With PET-MAD-S 1.6 (machine-learned potential), we obtain for TlAuCdS2 (space group P2/c) (constrained to the TlAgCdS2 lattice) a B0 of 22 GPa. With DFT (LDA), we obtain for Cs2SnF6 (cesium hexafluorostannate) (space group Fm-3m) a shear modulus (VRH average) of 7.52 GPa, a polycrystalline Young's modulus (Hill) of 20.36 GPa, an elastic stiffness c11 of 32.47 GPa, an elastic stiffness c12 of 18.31 GPa and an elastic stiffness c44 of 7.84 GPa. With DFT (r2SCAN), we obtain for Na4UO5 (space group I4/m) a computed Eg^dir of 2.446 eV. With mBEEF, we obtain for MnP-type palladium monogermanide an average volume per atom of 15.8 Å3/atom. In experiments on it, the volume is 15.75 Å³/atom (diffraction). With r²SCAN+D3(BJ), we obtain for C5H7N11O6 (space group P-1) (external pressure of 3 GPa) an average volume per atom of 8.6 Å3/atom. As measured, C5H7N11O6 (P-1) at ambient pressure has a volume of 9.97 Å³/atom (150 K, diffraction). With HSEsol+SOC, we obtain for Zn3MgO (space group Pm-3m) a lowest optical phonon frequency at Γ (imaginary shown as negative) of -179.1 cm-1. Calculations on CuMnGaS3 (space group P1) (spins parallel) with DFT (PBEsol) yield an average volume per atom of 19.0 Å3/atom. With PET-OMAD-S (machine-learned potential), we obtain for Ge3SeTe2 (space group P3m1) (remark: without LO-TO splitting) a top zone-centre optical mode of 179 cm-1. Calculations on BAl2N2As (space group P3m1) with r²SCAN-L yield an average volume per atom of 11.7 Å3/atom. Calculations on NbSSe (space group R3m) with GFN1-xTB (tight binding) (remark: doubtful: it relaxed to a cell whose proportions differ from the given one's by over 8%) yield an average volume per atom of 16.8 Å3/atom. With MS2, we obtain for InSbTe2 (space group C2/m) (remark: doubtful) a directionally averaged hole effective mass (harmonic mean) of 0.400 m_0. Calculations on KCoBr3 (space group P6_3/mmc) (magnetic ordering: ferromagnetic) with PBEsol+SOC yield a computed energy band gap of 0.00 eV. Calculations on Cu2In3Bi (space group Fmm2) with PET-OMat-S (machine-learned potential) yield a B0 of 52 GPa. Calculations on TiWMn4 (space group F-43m) with DFT (LDA) (remark: doubtful: it includes the strain energy of another functional's geometry) yield a formation energy from the elements of -0.20 eV/atom. Calculations on TiTaO4 (space group P2_1/c) with DFT (PBEsol) yield a magnetic moment of 0.16 μB/atom. With PBEsol+DMFT, we obtain for MgTi3C (space group Pm-3m) (constrained to the MgZr3C lattice) a largest lasting magnetic moment of any d shell in the paramagnetic regime of 0.230 Bohr magnetons, a largest equal-time local magnetic moment of any d shell of 1.687 Bohr magnetons and a quasiparticle mass enhancement 1/Z of 1.314. With HSE06+D3, we obtain for C6H12Se2 (space group P-1) (at 1.5 GPa) a computed Eg^dir of 2.829 eV. With hybrid DFT (HSE06), we obtain for Cs2Hg2Se3 (space group C2/m) a computed Eg^dir of 1.116 eV. Calculations on manganese aluminum boride MAB phase (biaxial ε∥ = -1.2%, (001) plane) with DFT (r2SCAN) yield an average volume per atom of 8.7 Å3/atom. Experiment gives unstrained Mn2AlB2 (Cmmm) a volume of 9.35 Å³/atom (diffraction). With hybrid DFT (HSE06), we obtain for PtNi7 (space group P-6m2) (uniaxially strained by +1.5% along [11-20]) (remark: doubtful: the cell isn't fully relaxed) a magnetic moment of 0.85 μB/atom. Calculations on NaCu2VTe4 (space group P-42m) with hybrid DFT (HSE06) yield a formation energy from the elements of -0.46 eV/atom. Calculations on Sr2BiNbO6 (space group C2/m) (constrained to the Ba2BiNbO6 lattice) with hybrid DFT (HSE06) yield a computed Eg^dir of 3.298 eV. With HLE16, we obtain for CaZn2S3 (space group C2/m) (remark: doubtful) an effective mass of electrons of 0.59 m_0. With EAM (force field), we obtain for TaCo2 (space group Fd-3m) (at 12 GPa) an average volume per atom of 12.3 Å3/atom. Experiment gives TaCo2 (Fd-3m) at ambient pressure a volume of 12.59 Å³/atom (diffraction). With MS-B86bl, we obtain for ScSnIO6 (space group P312) (remark: doubtful) a directionally averaged hole effective mass (harmonic mean) of 1.431 m_0. Calculations on InGa2TeSe2 (space group P3m1) with HSE06+D3 yield a computed energy band gap of 0.98 eV. Calculations on Sc2Rh4TlAl (space group P4/mmm) with MACE-MPA-0 (machine-learned potential) yield a B0 of 156 GPa. With DFT (r2SCAN), we obtain for MnSi2 (manganese disilicide) (space group P4/mmm) a ΘD (elastic) of 673.7 K. With MGGAC, we obtain for TaCrW2C3 (space group R3m) (external pressure of 12 GPa) a computed energy band gap of 0.00 eV. With DFT (PBEsol), we obtain for Ta4NbV3Fe4 (space group P2/m) a N(E) within ~0.4 eV of EF of 1.180 states/eV per atom, a shear modulus (VRH average) of 80.18 GPa, a polycrystalline Young's modulus (Hill) of 216.5 GPa, a ν_VRH of 0.350, an isotropic aggregate VP of 5.400 km/s and a polycrystalline transverse sound velocity of 2.595 km/s. Calculations on MgBeZn2Se4 (space group Ama2) with DFT (PBEsol) yield a formation energy from the elements of -0.81 eV/atom. Calculations on ordered Mg0.2Cd0.8O (space group I4/m) with hybrid DFT (HSE06) yield a computed energy band gap of 1.30 eV.